- Cd3BeS2Te2 (P3m1), at 6 gigapascals: PET-MAD-S 1.6 (machine-learned potential) (remark: without LO-TO splitting) top optical phonon 607 cm-1
- HgZn4Te5 (R3m), at 1.5 GPa: PET-OMat-S (machine-learned potential) (remark: without LO-TO splitting) top optical phonon 193 cm-1
- Mg2Ga3AlO8 (R3m), -1.5% equibiaxial strain in (0001): GGA-PBEsol (remark: without LO-TO splitting) top optical phonon 732 cm-1
- InAl4AsSb4 (R3m), uniaxially strained by +1.5% along [11-20]: SOGGA (remark: without LO-TO splitting) top optical phonon 349 cm-1
- La2RuCu3 (R-3m): SevenNet-0 (machine-learned potential) (remark: without LO-TO splitting) top optical phonon 168 cm-1
- Ca2AsPS6 (R3), +1% equibiaxial strain in (0001), other strain components zero: rVV10 (remark: without LO-TO splitting) top optical phonon 527 cm-1
- silver tetrachlorogallate (AgGaCl4) (I-4): r²SCAN (remark: without LO-TO splitting) top optical phonon 364 cm-1
- Cd2SrAs2 (P-3m1): r²SCAN (remark: without LO-TO splitting) top optical phonon 164 cm-1
- ordered RhCd0.5Hg1.5 (Cmmm), uniaxially strained by -1.5% along [010]: r²SCAN (remark: without LO-TO splitting) top optical phonon 160 cm-1
- Hf5Mg (P4/mmm): HSE (remark: without LO-TO splitting) top optical phonon 234 cm-1
- BaSrBiSbO6 (R3): HSE (remark: without LO-TO splitting) top optical phonon 696 cm-1
- WC-type niobium nitride, uniaxially strained by -3% along [11-20]: GGA-PBEsol (remark: without LO-TO splitting) top optical phonon 557 cm-1
- SbTaO4 (I4_1/a): HISS (remark: without LO-TO splitting) top optical phonon 830 cm-1
- C4O6 (P2_1/c), at 8 gigapascals: rVV10 (remark: without LO-TO splitting) top optical phonon 1854 cm-1
- BaHfV2O8 (P-3m1): r²SCAN (remark: without LO-TO splitting) top optical phonon 989 cm-1
- HfAl2Mn3 (P4/mmm): HSE (remark: without LO-TO splitting) top optical phonon 272 cm-1
- lithium nitrate (LiNO3) (R-3c): r²SCAN (remark: without LO-TO splitting) top optical phonon 1406 cm-1; vs measured: highest zone-centre phonon 1385 cm⁻¹ (single crystal, polarized Raman spectroscopy)
- TiCuB (Cmcm), -2.25% equibiaxial strain in (001): MACE-MPA-0 (machine-learned potential) (remark: without LO-TO splitting) top optical phonon 708 cm-1
- Sr2MnO2Cl2 (I4/mmm), uniaxially strained by +1.6% along [001]: PET-OMat-S (machine-learned potential) (remark: without LO-TO splitting) top optical phonon 504 cm-1
- ZrNiCuIn (F-43m): GGA-PBEsol (remark: without LO-TO splitting) top optical phonon 200 cm-1
- Mg2CdN2 (I4/mmm): GGA-PBEsol (remark: without LO-TO splitting) top optical phonon 612 cm-1
- SnPtO4 (P2/m): GGA-PBEsol (remark: without LO-TO splitting) top optical phonon 754 cm-1
- IrGaS (Pmn2_1): PET-OMat-S (machine-learned potential) (remark: without LO-TO splitting) top optical phonon 417 cm-1
- AuCN (P6mm): sX-LDA (remark: without LO-TO splitting) top optical phonon 2442 cm-1; vs measured: highest zone-centre phonon 2236 cm⁻¹ (powder, infrared spectroscopy)